DFT results

When ilmenite-type NaNbO3 is calculated with HSE06@PBE, the calculated minimum vertical band gap is 6.133 eV. Experiment gives NaNbO3 (Pbcm) a smallest direct gap of 4.45 eV (295 K, spectroscopic ellipsometry).
We ran PET-OMat-S (machine-learned potential) on the (0 0 1) surface of rock-salt ScN (slab thickness = 13.6 Å) and found that its γ_surf is 1.17 J/m².
When the (100) surface of Cd2SSe (space group Pmn21) (8.4 Å film) is calculated with rVV10 (remark: doubtful: it includes the strain energy of another functional's geometry), the γ_surf is 0.48 J/m².
When the (1 0 1) surface of CsMn2P2 (space group I4/mmm) (slab thickness = 7.4 Å) is calculated with GGA-PBE, the magnetic moment per atom is 0.98 μB per atom.
When the (11-20) surface of ordered SnSe0.5Te0.5 (space group R-3m) (slab thickness = 6.5 Å) is calculated with PET-OMAD-S (machine-learned potential), the γ_surf is 0.54 J/m².
When the (0001) surface of HfNi3 (space group P63/mmc) (slab thickness = 12.9 Å) is calculated with RPBE, the calculated band gap is 0.00 eV.
When the (10-10) surface of ZrTaC2 (space group R-3m) (slab thickness = 5.6 Å) is calculated with GGA-PBE, the E_vac − E_F is 4.07 eV.
When zinc-blende InSb (space group F-43m) is calculated with LDA, the lattice constant a is 6.443 angstrom. Measurements on it find a = 6.479 Å (298 K).
We ran PBE+D3(BJ) on an atomically thin sheet of ordered GaTe0.25Se0.5S0.25 (space group P2/m) (thickness 1 layer) (remark: doubtful) and found that its ionisation energy is 5.60 eV.
We ran r²SCAN+D4 on HgMg5S4Se2 (space group Cm) and found that its m_h* (harmonic average over directions) is 0.621 m_0.
When ZrV2Si6 (space group C222) is calculated with r²SCAN, the enthalpy of formation is -0.40 eV atom⁻¹.
We ran LDA on the (0001) surface of hexagonal close-packed Y (slab thickness = 13.9 Å) (remark: doubtful: it includes the strain energy of another functional's geometry) and found that its γ_surf is 1.24 J/m².